Calculated properties

| Crystal | Space group | Case | Method | Result | measured |
|---|---|---|---|---|---|
| F6O12P4Sn3 | P-1, no. 2 | - | r²SCAN+rVV10 | formation energy -2.3 eV/atom | - |
| AgCs2RbTe2 | Cmcm, no. 63 | - | r²SCAN | density 4.34 g/cm³; energy above competing phases 50 meV/atom; cohesive energy 2.55 eV/atom | - |
| calcite-type gallium borate | - | - | HSE | calculated band gap 6.2 eV | - |
| MoNiSi | Pnma, no. 62 | - | r²SCAN | mean absorption of a small sphere in water from 700 to 1350 nm 4.6 μm² per μm³; mean absorption of a small sphere in water from 400 to 700 nm 12.8 μm² per μm³ | - |
| AgAlCs2P2 | Ibam, no. 72 | - | r²SCAN+rVV10 | formation energy -0.6 eV/atom | - |
| HgInRh3S2 | R-3m, no. 166 | - | GGA-PBEsol | coherence length without defects 905 nm; product of λ and the phonons' mean square energy 122 meV²; London penetration depth without defects 95 nm; logarithmic mean energy of the phonons that couple 12.4 meV | - |
| LiO4ScZn2 | R-3m, no. 166 | - | HSE | volume 11 Å³/atom | - |
| Au9Cd2 | P-1, no. 2 | - | r²SCAN, from the optical spectrum | plasma energy of the free electrons 8.09 eV | - |
| Ac2BeO4 | P21/c, no. 14 | - | r²SCAN | energy above competing phases 3 meV/atom | - |
| ordered In0.5Ga0.5S | P63mc, no. 186 | - | r²SCAN+rVV10 | hole mass in the heaviest direction 2.52 mₑ; holes' distance to the next band at their edge 1.03 eV; electrons' least distance to the next band, among the states near their edge 0.52 eV; holes' least distance to the next band, among the states near their edge 0.87 eV; limited density-of-states mass of the electrons 0.20 mₑ | - |
| Li5Au8Sn3 | Pm-3m | - | anisotropic Eliashberg theory in r²SCAN | superconducting temperature by anisotropic Eliashberg theory in r2SCAN 1.5 K | - |
| Ni3Pb2S2 | R-3m | - | phonons alone in r²SCAN, at 300 K | mean free path of electrons at 300 K in r2SCAN 7.2 nm | - |
| LiCuSi | P-3m1 | - | r²SCAN | calculated band gap 0.0 eV | - |
| ThTe2I2 | C2/m | - | r²SCAN+D4 | electron effective mass 0.48 m_e | - |
| Cs2TiBr6 (cesium titanium bromide) | Fm-3m, no. 225 | - | HSE | calculated band gap 2.8 eV | optical gap 1.81 eV (vacancy-ordered double perovskite, cubic, powder, optical absorption) |
| CsCrBr3 | C2/c | - | HSE | calculated band gap 2.8 eV | - |
| Sr2Rh5B4 | Fmmm | - | r²SCAN | share of sunlight that a flat surface absorbs 49 %; plasmonic quality −ε1/ε2 at 532 nm 0.00; reflectance at 532 nm 45 %; transmittance of daylight through a film 10 nm thick 30 %; contrast of the reflectance between polarisations at 532 nm 12 points | - |
| CsNb6Se8 | P-3, no. 147 | - | r²SCAN+rVV10 | formation energy -1.1 eV/atom | - |
| Li2VO2N | C2/m | - | HSE | calculated band gap 3.0 eV | - |
| K2O4Pd3 | R-3m, no. 166 | - | GGA-PBEsol | magnetic moment 0.0 μB/atom | - |
| In2Mg | P4/mmm, no. 123 | - | r²SCAN | density 5.93 g/cm³; energy above competing phases 14 meV/atom; cohesive energy 2.26 eV/atom; states at Fermi level 0.37 per eV per atom | - |
| Lu3Ni2B2N3 | I4/mmm | - | r²SCAN | formation energy -1.4 eV/atom | - |
| GeLi4O6Ti | C2/c, no. 15 | - | HSE | calculated band gap 4.9 eV | - |
| As6Re3Sn | Cmce, no. 64 | - | r²SCAN+rVV10 | lowest optical vibration at Γ 83 cm⁻¹; highest vibration at Γ, with the longitudinal shift 282 cm⁻¹ | - |
| CSb2Ta2 | P-3m1, no. 164 | - | r²SCAN+rVV10 | highest plasma frequency of any direction 6.47 eV; mean plasma frequency within the layers 6.47 eV | - |
| ordered Hg0.25Cd0.75Se | C2/m, no. 12 | - | r²SCAN+rVV10 | lowest optical vibration at Γ 14 cm⁻¹; highest vibration at Γ, with the longitudinal shift 264 cm⁻¹ | - |
| Na6CdO4 | P63mc | - | r²SCAN | density 3.34 g/cm³; energy above competing phases 38 meV/atom; cohesive energy 3.05 eV/atom | - |
| HgLi2Pb | Fm-3m, no. 225 | - | PBEsol with the coupling to phonons | Sommerfeld coefficient γ 5.54 mJ/(mol K²) | - |
| F2K | C2/m, no. 12 | - | r²SCAN+rVV10 | density 2.74 g/cm³; cohesive energy 2.93 eV/atom | - |
| LuO3Sm | P63cm, no. 185 | - | r²SCAN | shear modulus 66.5 GPa; Young's modulus 173 GPa | - |
| Na2LiSb | P63/mmc | gap: HSE06, wavelength: 760, thickness: 500 | r²SCAN | calculated Kane energy of the transition across the least direct gap 3.87 eV | - |
| GeSSe3SnSr | Cc, no. 9 | - | r²SCAN+rVV10 | density 4.87 g/cm³; energy above competing phases 4 meV/atom; cohesive energy 3.95 eV/atom | - |